Calculated properties

With r2SCAN+U+rVV10, we obtain for Ca2MnF6 (space group P42/mnm, No. 136) a bulk modulus B of 69 GPa.

With r2SCAN+U, we obtain for Ba16Mn7VO32 (space group C2/m) a bulk modulus B of 104 GPa.

With r2SCAN, we obtain for Pd4Pt3 (space group C2/m, No. 12) a bulk modulus B of 212 GPa.

Calculations on CdGaBO4 (space group I-4, No. 82) with r2SCAN yield a bulk modulus B of 142 GPa.

With r2SCAN, we obtain for TaGe (space group Immm, No. 71) a bulk modulus B of 172 GPa.

With r2SCAN+U, we obtain for MgAs2O6 (space group P-31m) (no spin) a bulk modulus B of 152 GPa.

With PBEsol, we obtain for Fe2Co3Ga (space group P-3m1) a bulk modulus B of 214 GPa.

With r2SCAN, we obtain for FeCoSb4 (space group P2/m, No. 10) a bulk modulus B of 90 GPa.

With r2SCAN, we obtain for aluminum phosphate (space group P21, No. 4) a bulk modulus B of 17 GPa. When AlPO4 (phase not stated) is measured, the bulk modulus is 36 GPa.

With r2SCAN, we obtain for Mg3Pt2Al (space group Fd-3m, No. 227) a bulk modulus B of 109 GPa.

With r2SCAN, we obtain for AgCd2InS4 (space group Cm) a bulk modulus B of 57 GPa.

Calculations on KPr2AgS4 (space group Cmcm, No. 63) with r2SCAN+rVV10 yield a bulk modulus B of 50 GPa.

Calculations on BaBiO(BO3) (space group Pnma, No. 62) with r2SCAN+rVV10 yield a bulk modulus B of 60 GPa.

With r2SCAN+rVV10, we obtain for Mg2GaSbN4 (space group Pmn21, No. 31) a bulk modulus B of 146 GPa.

Calculations on PaSc3 (space group P-6m2, No. 187) with PBEsol yield a bulk modulus B of 67 GPa.

With r2SCAN, we obtain for L12 Pd3Sn (space group Pm-3m, No. 221) a bulk modulus B of 167 GPa.

Calculations on Sc4As3Se (space group Cmmm, No. 65) with PBEsol yield a bulk modulus B of 93 GPa.

Calculations on In2AsSe (space group P4/mmm, No. 123) with r2SCAN yield a bulk modulus B of 67 GPa.

With r2SCAN+U, we obtain for GaMoF6 (space group R-3, No. 148) a bulk modulus B of 34 GPa.

Calculations on Ba3YCr4(PO4)8 (space group C2, No. 5) with r2SCAN+U yield a bulk modulus B of 72 GPa.

Calculations on stibnite antimony trisulfide (space group Pnma, No. 62) with r2SCAN+rVV10 yield a bulk modulus B of 29 GPa. When Sb2S3 (Pnma) is measured, the bulk modulus is 26.9 GPa (pressure-volume equation of state).

With r2SCAN+rVV10, we obtain for Ag3InGa2Se6 (space group I-4) a bulk modulus B of 57 GPa.

With r2SCAN, we obtain for UFeIr2 (space group P4/mmm) a bulk modulus B of 204 GPa.

Calculations on Pb2Te5 (space group P1, No. 1) with r2SCAN+rVV10 yield a bulk modulus B of 21 GPa.